PET-OMat-S (machine-learned potential) run on CoAg5 (Cmmm) (remark: not the ground state) finished: compression modulus = 99 GPa
PET-OMat-S (machine-learned potential) run on CoPS (Pmn21), uniaxial strain ε = -2% along [100] finished: strain energy per atom = 3.428 meV/atom, longitudinal stress in uniaxial tension (+) or compression (−) = -4.051 GPa
PBEsol run on MgSb2 (Immm) finished: ΔHf = -0.14 eV per atom
r2SCAN+D3(BJ) run on BaSr4O5 (C2/m) (remark: doubtful: it includes the strain energy of another functional's geometry) finished: ΔHf = -2.99 eV per atom
r2SCANh+SOC run on Hg3Zn4Se7 (I-4m2) finished: computed minimum vertical band gap = 0.939 eV
GW (G₀W₀@r2SCAN) run on MgZn2S3 (I-4m2), +0.75% shear strain between [001] and [110] finished: computed minimum vertical band gap = 3.976 eV
optB88-vdW run on Pb3SSe2 (C2/c) finished: volume per atom = 29.5 Å3/atom
r2SCAN run on SrLaPS (R3m) finished: computed energy band gap = 1.24 eV
r2SCAN run on La3Al (I4/mmm) finished: computed energy band gap = 0.00 eV; vs experiment: La3Al (P63/mmc): band gap 0 eV (a metal, no gap)
MACE-MPA-0 (machine-learned potential) run on PdLiIn2 (Fm-3m) finished: volume per atom = 18.2 Å3/atom
r2SCAN run on Ca3N2 (P-3m1) finished: volume per atom = 17.1 Å3/atom
r2SCAN run on chalcopyrite CuInTe2, under biaxial strain of -1.5% in the (110) plane, other dimensions fixed finished: strain energy per atom = 5.104 meV/atom, average in-plane stress (tensile positive) = -1.858 GPa
GW (G₀W₀@PBE) run on rock salt BaTe (Fm-3m), (110)-plane biaxial strain: -1.5% finished: computed minimum vertical band gap = 2.811 eV
HSE06 run on FeCoNi4 (Pmm2) finished: volume per atom = 11.3 Å3/atom
AM05 run on Ba2Sr2Ag (P4/mmm) finished: ΔHf = 0.05 eV per atom
r2SCAN+D3(BJ) run on In2N (R-3m), constrained to the Sc2N lattice finished: lowest Γ-point phonon frequency excluding acoustic modes (imaginary reported as negative) = 30.99 cm^-1
G0W0+BSE run on cubic AlN (F-43m), uniaxial strain ε = +1.5% along [111] finished: index of refraction at 589 nm (excitons included) = 2.204; vs experiment: unstrained AlN (phase not stated): refractive index 2.2 (visible light)
PBEsol run on Mn5Si (Cmmm), under an applied pressure of 4 GPa finished: volume per atom = 10.4 Å3/atom
r2SCAN+rVV10 run on Sc2AlO (P63/mmc) finished: computed energy band gap = 0.00 eV
PET-OMat-S (machine-learned potential) run on Zn5S3SeTe (R3m) (remark: without LO-TO splitting) finished: highest optical phonon frequency at Γ = 318 cm^-1
r2SCAN+D3(BJ)-ATM run on BaTa2F6 (P-31m) (remark: doubtful) finished: hole effective mass (harmonic mean over directions) = 0.233 m0
r2SCAN run on PdCu4 (I4/m), +0.75% uniaxial strain along [001] finished: volume per atom = 12.2 Å3/atom; vs experiment: unstrained PdCu4 (P42/m): volume 12.44 Å³/atom (diffraction)
r2SCAN+SOC run on BaCaZn (I4mm) finished: near-Fermi-level density of states (DOS, window half-width ≈ 0.2 eV) = 0.928 states/eV per atom, mean magnitude of the group velocity on the Fermi surface = 3.749 10⁵ m/s
r2SCAN+rVV10 run on Mg2RhAl3 (P63/mmc) finished: near-Fermi-level density of states (DOS, window half-width ≈ 0.4 eV) = 0.360 states/eV per atom
PET-OMat-S (machine-learned potential) run on ErMo5 (P4/mmm) finished: C44 = 63.21 GPa, ν_VRH = 0.306, aggregate compressional wave velocity VP = 5.025 km s⁻¹, transverse acoustic velocity vT in polycrystalline form = 2.657 km s⁻¹, ΘD (elastic) = 341.5 K
HSE06 run on HgMg2SSe2 (P3m1) finished: ΔHf = -1.06 eV per atom
LDA run on H2AlI5 (P1) finished: lowest Γ-point phonon frequency excluding acoustic modes (imaginary reported as negative) = 34.83 cm^-1
r2SCAN run on VW3 (P4/mmm) finished: a = 4.413 Å, lattice parameter c = 3.126 Å, density = 16.43 g/cm^3, mean NN distance = 2.704 Å
HSE06 run on SrMgAg2In2 (P-3m1) (remark: without LO-TO splitting) finished: highest optical phonon frequency at Γ = 178 cm^-1
PBEsol run on In4PN2Sb (Pm) (remark: without LO-TO splitting) finished: highest optical phonon frequency at Γ = 489 cm^-1
MACE-MPA-0 (machine-learned potential) run on Cd2SiO4 (I4/mmm), constrained to the Sr2SiO4 lattice (remark: without LO-TO splitting) finished: highest optical phonon frequency at Γ = 552 cm^-1
HSE06 run on Sn5S2Te3 (Cm) (remark: doubtful) finished: me* = 0.14 m0